[PBEsol+D3(BJ)] Cu, (1 1 0) surface, 6.3 Å thick film: N(E) within ~0.2 eV of E_F = 0.281 states/eV per atom
[DFT (r2SCAN)] tetragonal Sn3N4 in I4_1/amd, #141: cell length a = 6.397 Å, unit-cell parameter c = 9.045 Å
[SevenNet-l3i5+D3(BJ) (machine-learned potential)] monoclinic Ag2CO3, (0 0 1) surface, 4.9 Å thick film: surface energy per unit area = 0.5 J m-2
[PBE+D3(BJ)] monoclinic ordered MoS1.5Se0.5 in Pm, #6, two-dimensional (2D) nanosheet, 1 layer thick: IP = 5.7 eV
[PET-OMat-S (machine-learned potential)] trigonal Ti3Ta3Al2C4 in P-3m1, #164, Zr_Ta center (6-fold site), sublattice concentration 1/12: ΔE_sub = 0.0 eV
[DFT (LDA)] monoclinic ordered Ge1.5Si1.5N4 in Pm, #6, V_Ge^{0} center (site 2 of 3), supercell of 28 atoms (remark: doubtful: the moment doesn't fit the electron count, so bands are partly filled on this k-mesh): calculated maximum gap around the Fermi energy = 2.766 eV, calculated energy gap between occupied and unoccupied states = 0.000 eV
[DFT (PBEsol)] W2MoS4Se2, sheet: m_h* (harmonic average over directions) = 0.484 m_0
[DFT (PBE)] fcc Co, (0 0 1) surface, 8.8 Å thick film: magnetic moment per atom = 1.7 μB per atom
[PET-MAD-S 1.6 (machine-learned potential)] trigonal ordered Sr0.75Ca0.25Mg2 in P3m1, #156: v_t (polycrystal) = 2.766 km/s, Debye temperature from elastic constants = 289.4 K
[PET-OMat-S (machine-learned potential)] In3Ga3As4Sb2 in P3m1, Te substituting for Sb (next to 4 Ga), 1 in 6: ΔE_sub = -0.1 eV
[DFT (PBE)] rock-salt NbC: N(E) within ~0.2 eV of E_F = 0.372 states/eV per atom, ⟨v_F⟩ = 8.018 10⁵ m/s
[vdW-DF-cx] cubic PbGe in F-43m, #216: N(E) within ~0.4 eV of E_F = 0.178 states/eV per atom
[vdW-DF2] rutile (TiO2): m_h* (harmonic average over directions) = 2.637 m_0; vs measured: TiO2 (anatase, I41/amd): hole mass 0.8 m_e (298 K)
[DFT (PBEsol)] half-Heusler LiAlGe, As_Ge center, sublattice concentration 1/16: N(E) within ~0.4 eV of E_F = 0.094 states/eV per atom
[PBEsol+D3] cubic ordered In0.75Ga0.25P in P-43m, #215: formation enthalpy = -0.3 eV per atom
[DFT (PBEsol)] delafossite LaCuO2 in R-3m, #166, Ni_Cu center, sublattice concentration 1/8: net spin magnetic moment per cell = 1 Bohr magnetons, maximum atom-resolved spin moment = 0.836 Bohr magnetons
[DFT (PBEsol)] tetragonal ZrCuSi2 in P4/nmm, #129: atomic volume = 15 Å3/atom
[PW91] CoP2 in P21/c, (010) surface, 11.1 Å film: electron affinity (EA) = 5.0 eV
[SevenNet-l3i5 (machine-learned potential)] Sr4AlGa3Ge4 in P-6m2: atomic volume = 26 Å3/atom
[DFT (LDA)] TiS3, two-dimensional (2D) nanosheet: electron affinity (EA) = 5.2 eV
[DFT (PBEsol)] monoclinic ordered Al0.5Ga0.5B2N3 in Pm, #6, Ge_B center (site 1 of 4), sublattice concentration 1/8 (remark: doubtful): net spin magnetic moment per cell = 0.440 Bohr magnetons, maximum atom-resolved spin moment = 0.036 Bohr magnetons
[DFT (PBE)] monoclinic Na2CO3 in C2/m, #12: atomic volume = 12 Å3/atom; vs measured: volume 11.56 Å³/atom (295 K, diffraction)
[DFT (PBEsol)] cubic LiPdGa2 in Fm-3m, #225: cell length a = 6.096 Å; vs measured: a = 6.055 Å (diffraction)
[DFT (PBEsol)] monoclinic YSc3AlN5 in Cm, #8, Si_N center (next to 4 Sc and 2 Y), sublattice concentration 1/15: ΔE_sub = 7.0 eV
[DFT (PBEsol)] rhombohedral Y4AgHg2In in R-3m, #166, (11-20) surface, 10.3 Å thick film: surface energy per unit area = 1.0 J m-2
[rSCAN] tetragonal Zr2HfNbO8 in I-42m, #121 (remark: doubtful): N(E) within ~0.4 eV of E_F = 0.327 states/eV per atom
[DFT (PBEsol)] MnP-type PdSi in Pnma: N(E) within ~0.4 eV of E_F = 0.287 states/eV per atom
[DFT (PBE)] InGaNAs, (11-20) film, about 8 Å thick (on the ordered crystal's own axes): IP = 5.1 eV
[PET-MAD-S 1.6 (machine-learned potential)] hexagonal Mg3Au in P6_3/mmc, #194: atomic volume = 20 Å3/atom; vs measured: volume 19.72 Å³/atom (diffraction)
[DFT (PBEsol)] cubic TaMoCo4 in F-43m, #216, Ru_Co center, sublattice concentration 1/16: cell length a = 6.616 Å, mean dopant-site bond length (CN = 6) = 2.387 Å, lattice volume change on a per-atom basis = 1.638 %
[DFT (PBE)] rhombohedral ordered Ga0.5Al1.5O3 in R-3, #148, Cd_Ga center, sublattice concentration 1/4: ΔE_sub = 4.4 eV
[DFT (LDA)] monoclinic Al3B5N8 in Cm, #8, O_N center (site 4 of 6), sublattice concentration 1/16 (remark: doubtful: it includes the strain energy of another functional's geometry): ΔE_sub = -0.4 eV